[PBEsol] PdAu (R-3m), (0001) in-plane biaxial strain of +0.75%: strain normal to the (0001) plane = -0.747 %
[PBE+D3(BJ)] Nb2W2SSe7 (Pm), +2% (001) biaxial strain, out-of-plane dimension fixed: density of states within about 0.4 eV of the Fermi level = 0.447 states/eV per atom, energy relative to the unstrained cell = 9.801 meV/atom, mean in-plane stress, positive in tension = 3.925 GPa
[CHGNet 0.3.0 (machine-learned potential)] WRuIr2 (Pmm2), +2% uniaxial deformation along [001]: energy relative to the unstrained cell = 2.896 meV/atom, uniaxial stress, positive in tension = 3.379 GPa
[optB88-vdW] YVSe2Te2 (P-6m2): net moment = 0.0 μB/atom
[PBEsol] AuBiNb2O6 (Pmm2), -4.5% biaxial strain in the (100) plane, other dimensions held: energy relative to the unstrained cell = 38.28 meV/atom, mean in-plane stress, positive in tension = -11.49 GPa
[LDA] SnO2 (C2/c) (remark: doubtful: it relaxed to a cell whose proportions differ from the given one's by over 8%): volume = 15 Å³/atom; vs experimental value: SnO2 (P42/mnm): volume = 11.92 Å³/atom (diffraction)
[PBE] ZrTi3O8 (C222), +1% uniaxial deformation along [001]: longest distance from O to its first shell of neighbours = 2.125 Å, mean transverse strain = -0.421 %
[HSE06@PBE] Te2Se7 (P1), at a pressure of 1 GPa: calculated smallest direct gap = 0.558 eV
[HSE06@PBE] Li16Sb2N8O (R-3): calculated band gap = 3.6 eV
[optB86b-vdW] C40 VSi2 (P6222): density of states within about 0.2 eV of the Fermi level = 0.579 states/eV per atom
[PBE] GaAs: calculated smallest direct gap = 0.154 eV; vs experimental value: band gap = 1.4 eV (cubic, 298 K)
[PBE] wurtzite HgTe (P63mc) (remark: without LO-TO splitting): top optical phonon = 124 cm-1; vs experimental value: HgTe (zinc blende, F-43m): highest zone-centre phonon = 116 cm⁻¹ (film, 1.5 K, resonant Raman scattering)
[CHGNet 0.3.0 (machine-learned potential)] YScSi2O7 (C2), (001) in-plane biaxial strain of -2%: volume = 12 Å³/atom
[PET-MAD-S 1.6 (machine-learned potential)] Li5Sb (R32): energy of formation = -0.4 eV/atom
[PET-OMat-S (machine-learned potential)] Ta3Nb3Sn2 (Pmm2), -2% uniaxial deformation along [100]: volume = 19 Å³/atom
[PBEsol] Cd2MnO4 (Fmmm): lattice constant a = 5.155 Å, lattice constant b = 5.156 Å, lattice constant c = 11.82 Å, density = 7.265 g/cm³, mean distance to the nearest neighbour = 1.961 Å, shortest distance from O to its first shell of neighbours = 1.823 Å
[r2SCAN] SnSi2O6 (C2): mean electron mass = 0.58 m_e
[HSE06] Ga4AlN5 (I-4m2), (100) in-plane biaxial strain of +1.5%: calculated smallest direct gap = 2.942 eV; vs experimental value: Al0.2Ga0.8N (alloy, P63mc): band gap = 3.81 eV (film, photoluminescence peak)
[PBEsol] Sr2HfTiO6 (I4/m), (110) in-plane biaxial strain of +2.4%: mean in-plane stress, positive in tension = 8.437 GPa
[PBE+D3(BJ)] LiICl2 (R-3m): lattice constant a = 6.683 Å, lattice constant c = 9.622 Å, density = 2.741 g/cm³, mean distance to the nearest neighbour = 2.332 Å, shortest distance from Li to its first shell of neighbours = 2.258 Å, longest distance from Li to its first shell of neighbours = 2.258 Å
[PBE] Sn3PO4F3 (R3), (0001) in-plane biaxial strain of -0.5%: calculated band gap = 3.9 eV; vs experimental value: Sn3PO4F3 (R3): optical gap = 4.31 eV (at room temperature, by diffuse reflectance, on a powder)
[GW (G₀W₀@LDA)] Cs2ClBr (P4/mmm), (001) in-plane biaxial strain of +2.4%: calculated band gap = 6.9 eV
[PBE] Si2CGe (Cm), +2% uniaxial deformation along [100]: longest distance from Si to its first shell of neighbours = 2.467 Å, mean transverse strain = -0.417 %
[PBE] YBi2 (Cmce), +5.4% shear strain between [001] and [100]: mean distance to the nearest neighbour = 3.188 Å, shortest distance from Y to its first shell of neighbours = 3.232 Å, longest distance from Y to its first shell of neighbours = 3.505 Å
[LDA] Fe3Li (Pm-3m): density of states within about 0.2 eV of the Fermi level = 0.758 states/eV per atom, mean Fermi velocity = 3.247 10⁵ m/s, spin polarisation near the Fermi level = -1.29 %, shear modulus (Hill average) = 62.02 GPa, Young's modulus (Hill average) = 166.5 GPa, elastic constant C11 = 201.9 GPa
[Stillinger-Weber (force field)] Zn2SeS (P3m1), +2% strain along the [11-20] axis, no transverse cell relaxation: energy relative to the unstrained cell = 3.212 meV/atom, uniaxial stress, positive in tension = 2.391 GPa
[PBE] MnHfO3 (R3c), +1.5% (0001) biaxial strain, out-of-plane dimension fixed: calculated smallest direct gap = 2.219 eV
[EAM (force field)] Co3Pt3Fe2 (R3m): elastic constant C44 = 54.15 GPa
[PBEsol] VN (P63/mmc): density = 6.397 g/cm³, mean distance to the nearest neighbour = 2.049 Å, lattice constant a = 2.720 Å, lattice constant c = 5.263 Å, mean distance from the V site to its 6 nearest neighbours = 2.049 Å; vs experimental value: VN (rocksalt, Fm-3m): density = 6.04 g/cm³ (X-ray density)
[AM05] PtAg (P-6m2): density of states within about 0.2 eV of the Fermi level = 0.388 states/eV per atom, mean Fermi velocity = 8.692 10⁵ m/s
[PBEsol] Ag3AuCu2Sn2 (Pm), +3% (010) biaxial strain, out-of-plane dimension fixed: mean distance to the nearest neighbour = 2.775 Å, shortest distance from Ag to its first shell of neighbours = 2.698 Å, longest distance from Ag to its first shell of neighbours = 3.322 Å
[PBEsol] Ge2Sb2Se5 (Cm), (010) in-plane biaxial strain of +1.6%: energy relative to the unstrained cell = 3.420 meV/atom, mean in-plane stress, positive in tension = 1.315 GPa